Calculated properties

When V2RuFe (P4/mmm) (-1.6% biaxial strain in the (100) plane) is calculated with RPBE, the net magnetization is 0.32 Bohr magnetons per atom.

When LiZnP (F-43m) (+2.25% uniaxial strain along [110], other dimensions held) is calculated with PBE (remark: doubtful), the electron effective mass m* is 0.33 m_e.

We ran PBEsol on WSnO5 (Amm2, No. 38) and found that its formation enthalpy is -1.83 eV atom⁻¹.

When NbTiSr2O6 (P4/mmm, No. 123) (+2.25% (001) biaxial strain) is calculated with revTPSS, the electronic density of states near the Fermi level (within about 0.2 eV) is 0.215 states/eV per atom.

We ran MACE-MPA-0 (machine-learned potential) on InKS2 (R-3m, No. 166) (-0.75% (0001) biaxial strain) and found that its ΔE vs. the undeformed cell is 0.917 meV atom⁻¹ and its average in-plane stress (σxx + σyy)/2 (tensile > 0) is -0.807 GPa.

When VHfO4 (P-4m2, No. 115) is calculated with PBEsol, the crystallographic density Dx is 8.166 g/cm³, the ⟨dNN⟩ is 1.976 Å, the lattice constant a is 3.442 Å, the c is 5.037 Å and the V-site bond length averaged over the 4 nearest neighbours is 1.945 Å.

When a sheet of GeBi2SeTe3 is calculated with PBEsol (remark: doubtful), the ionization potential (IP) is 4.52 eV.

We ran LDA on Cd5ZnO6 (P-3m1) and found that its formation enthalpy is -1.20 eV atom⁻¹.

When normal spinel Zn2SnO4 (Fd-3m) is calculated with SevenNet-0+D3(BJ) (machine-learned potential), the formation enthalpy is -1.51 eV atom⁻¹.

We ran PBEsol on GeSiO4 (P21212, No. 18) (+2.4% (100) biaxial strain) and found that its largest O–ligand distance in the first coordination shell is 1.953 Å and its strain perpendicular to the (100) plane is -1.811 %.

When cubic zirconia is calculated with MACE-MPA-0 (machine-learned potential), the mean atomic volume is 11.4 Å^3/atom. When it is measured, the volume is 11.34 Å³/atom (diffraction).

When ZnCd2S2Se (Imm2, No. 44) (-0.8% (010) biaxial strain) is calculated with PBE, the lowest ω_opt(Γ) (< 0 if imaginary) is 47.13 1/cm.